DFT results

DFT-LDA run on 1T-VSe2 (space group P-3m1), +2% uniaxial strain along [0001], other dimensions held finished: density of states N(E) averaged over approximately EF ± 0.2 eV = 0.739 states/eV per atom, average Fermi velocity = 3.290 10⁵ m/s, largest local magnetic moment (spin contribution) = 0.000 Bohr magnetons
HSE run on SnBa₄GeSeS₇ (space group P1) finished: computed E_gap = 3.29 eV
DFT-LDA run on Al₃InP₃Sb (space group Pmm2), +3% biaxial strain in the (001) plane finished: frequency of the lowest Γ-point optical mode (negative values denote imaginary frequencies) = 64.46 cm^-1
HSE12 run on CdPb₃Se₄ (space group C2/m), -0.75% biaxial strain in the (010) plane finished: computed smallest direct gap = 1.500 eV
GFN1-xTB (tight binding) run on SnSi6C (space group P3m1), at 5 GPa finished: cell volume per atom = 18.5 Å3/atom
HSE run on HgCs₂S₂ (space group I4/mmm) finished: D_calc = 3.991 g/cm3, average nearest-neighbour interatomic distance = 2.782 Å, unit-cell parameter a = 5.095 Å, unit-cell parameter c = 17.00 Å, average nearest-neighbor distance at the 5-coordinate Cs site = 3.597 Å
GGA-PBEsol run on Pt₅Ag₂ (space group I4/mmm), on the lattice of Ag2Ru5 (remark: without LO-TO splitting) finished: top zone-centre optical mode = 231 cm^-1
r2SCAN-L run on InV₄C₂As (space group P6̄m2) finished: density of states N(E) averaged over approximately EF ± 0.2 eV = 0.672 states/eV per atom
HSE06+D3(BJ) run on Br₄I₃Cl (space group Imm2) (remark: doubtful: it relaxed to a cell whose proportions differ from the given one's by over 8%) finished: heat of formation = -0.34 eV per atom
r2SCAN+SOC run on RuCu8 (space group I4/mmm), at 12 GPa finished: cell volume per atom = 11.1 Å3/atom
r²SCAN run on IrBa₂O₄ (space group I4/mmm), +3.6% shear strain between [100] and [001] finished: average nearest-neighbour interatomic distance = 2.214 Å, shortest O nearest-neighbour distance = 2.005 Å, longest O bond length in the first coordination shell = 2.059 Å
HSE run on HfSiC₂ (space group P6₃mc), at 5 GPa finished: computed smallest direct gap = 1.777 eV
PET-OMat-S (machine-learned potential) run on MgCdGe₂Bi₂As₂ (space group C2) finished: K0 = 38 GPa
GGA-PBEsol run on AgK₃Br₃I (space group Cm) finished: static relative permittivity = 6.5
r²SCAN run on Au₂Pt₃ (space group R3̄m), +3% shear strain between [11-20] and [0001] finished: computed E_gap = 0.00 eV
r²SCAN run on Ge₅SSe₂Te₂ (space group R3m) (remark: without LO-TO splitting) finished: top zone-centre optical mode = 243 cm^-1
HSE run on ScRbC₂S₄O₂ (space group P1̄) finished: computed E_gap = 2.38 eV
r²SCAN run on NiIr₂La₂ (space group Immm) finished: density of states N(E) averaged over approximately EF ± 0.2 eV = 0.459 states/eV per atom, direction-averaged Drude plasma frequency = 3.127 eV, orientation-averaged ρλ product = 23.26 10⁻¹⁶ Ω m²
G0W0+BSE run on aluminium nitride (space group Fm3̄m), -3% biaxial strain in the (110) plane finished: refractive index at 589 nm including excitonic effects = 2.316; vs experiment: unstrained AlN (wurtzite, P63mc): refractive index 2.15 (300 K, infrared)
HSE run on AlHf₂Ge₂ (space group C2/m) finished: density of states N(E) averaged over approximately EF ± 0.4 eV = 0.327 states/eV per atom, maximum zone-centre vibrational frequency of the computational cell = 374.5 cm^-1
r²SCAN run on Cd₂Pb₄S₃Se₃ (space group C2/m) (remark: without LO-TO splitting) finished: top zone-centre optical mode = 213 cm^-1
GGA-PBEsol run on orthorhombic silver aluminium oxide, -3.6% biaxial strain in the (001) plane, other dimensions held (remark: without LO-TO splitting) finished: top zone-centre optical mode = 898 cm^-1; vs experiment: unstrained AgAlO2 (3-layer polytype, R-3m): highest zone-centre phonon 711 cm⁻¹ (powder, Raman)
r²SCAN run on ordered W₀.₂₅Mo₀.₇₅ (space group Immm) finished: room-temperature resistivity = 5.6 micro-ohm cm
PET-OMat-S (machine-learned potential) run on IrPt2Cu (space group Pmmm) finished: heat of formation = 0.00 eV per atom